Computed values

BaSrO2 (space group R-3m), +2.25% shear strain between [0001] and [11-20]
functional: PET-MAD-S 1.6 (machine-learned potential)
remark: without LO-TO splitting
ω_max(Γ): 417 1/cm

SnSrLi2S4 (space group I-42m), under 1 GPa pressure
functional: DFT (PBEsol)
remark: without LO-TO splitting
ω_max(Γ): 387 1/cm

Rh3V (space group Pm-3m)
functional: r2SCAN meta-GGA
remark: without LO-TO splitting
ω_max(Γ): 232 1/cm

SbB3N4 (space group Pmm2)
functional: GFN1-xTB (tight binding)
remark: without LO-TO splitting
ω_max(Γ): 1606 1/cm

cubic CdTe, +1.6% axial strain along [001] at fixed cross-section
functional: Stillinger-Weber (force field)
remark: without LO-TO splitting
ω_max(Γ): 168 1/cm
expt.: unstrained CdTe (F-43m): highest zone-centre phonon 141 cm⁻¹ (Raman scattering)

HfSTe, two-dimensional crystal, in-plane strain: +1.2%, biaxial
functional: PET-MAD-S 1.6 (machine-learned potential)
remark: without LO-TO splitting
ω_max(Γ): 272 1/cm

TbN (space group Fm-3m)
functional: DFT (PBE)
remark: without LO-TO splitting
ω_max(Γ): 249 1/cm

SiGe (space group P6_3/mmc), -2.4% [11-20] uniaxial strain
functional: PET-OMat-S (machine-learned potential)
remark: without LO-TO splitting
ω_max(Γ): 461 1/cm
expt.: Si0.5Ge0.5 (diamond-type random alloy, Fd-3m): highest zone-centre phonon 490 cm⁻¹ (film, 300 K, Raman scattering)

hexagonal La2O3 (space group P-3m1), +1.5% axial strain along [1-100] at fixed cross-section
functional: MACE-MPA-0 (machine-learned potential)
remark: without LO-TO splitting
ω_max(Γ): 403 1/cm
expt.: unstrained La2O3 (P-3m1): highest zone-centre phonon 408 cm⁻¹ (single crystal, Raman spectroscopy)

MoSiC2 (space group P-4m2)
functional: MACE-MPA-0 (machine-learned potential)
remark: without LO-TO splitting
ω_max(Γ): 706 1/cm

Ni2FeMn (space group Pmmm)
functional: MEAM (force field)
remark: not the ground state; without LO-TO splitting
ω_max(Γ): 270 1/cm

K2TaNbO6 (space group P4/mmm)
functional: DFT (PBE)
remark: without LO-TO splitting
ω_max(Γ): 786 1/cm